First-principles data

[vdW-DF2] Rb (Im-3m): unit-cell parameter a = 5.542 Å [expt.: a = 5.703 Å (A2, 293 K)]
[BEEF-vdW] monoclinic ClNbO8Pb2Se2 (P21, no. 4): unit-cell parameter a = 8.905 Å, unit-cell edge length b = 5.524 Å, unit-cell edge length c = 11.048 Å, lattice angle β = 112.69 °
[B3LYP] hexagonal CuGeLa3Se7 (P63, no. 173): unit-cell parameter a = 10.945 Å, unit-cell edge length c = 6.325 Å [expt.: a = 10.725 Å (hexagonal)]
[BEEF-vdW] trigonal Cs2F6Hf (P-3m1, no. 164): unit-cell parameter a = 6.593 Å, unit-cell edge length c = 5.231 Å [expt.: a = 6.39, c = 5 Å (diffraction)]
[PBE+D3] rock-salt SrTe: unit-cell parameter a = 6.617 Å [expt.: a = 6.66 Å (cF8)]
[vdW-DF2] tetragonal InNaTe2 (I4/mcm, no. 140): unit-cell parameter a = 8.659 Å, unit-cell edge length c = 7.529 Å [expt.: a = 8.33, c = 7.27 Å]
[BLYP] CaCl2-type Br2Ca (Pnnm, no. 58): unit-cell parameter a = 6.954 Å, unit-cell edge length b = 7.002 Å, unit-cell edge length c = 4.447 Å [expt.: a = 6.584, b = 6.871, c = 4.342 Å (diffraction, on the paper's own axes)]
[HSEsol] orthorhombic B4O7Sr (Pmn21, no. 31): unit-cell parameter a = 10.644 Å, unit-cell edge length b = 4.392 Å, unit-cell edge length c = 4.200 Å [expt.: a = 10.706, b = 4.431, c = 4.237 Å (diffraction, on the paper's own axes)]
[BLYP] HoPt3 (Pm-3m): unit-cell parameter a = 4.192 Å [expt.: a = 4.058 Å (ordered Cu3Au type)]
[revTPSS] gamma-ClCu: unit-cell parameter a = 5.370 Å [expt.: a = 5.416 Å (nantokite)]
[PBE+D3] half-Heusler ZrNiSn (F-43m): unit-cell parameter a = 6.084 Å [expt.: a = 6.103 Å (half-Heusler, single crystal, 300 K, X-ray diffraction)]
[vdW-DF2] CHf2Sn MAX phase: unit-cell parameter a = 3.426 Å, unit-cell edge length c = 14.660 Å [expt.: a = 3.32, c = 14.39 Å (211 MAX phase)]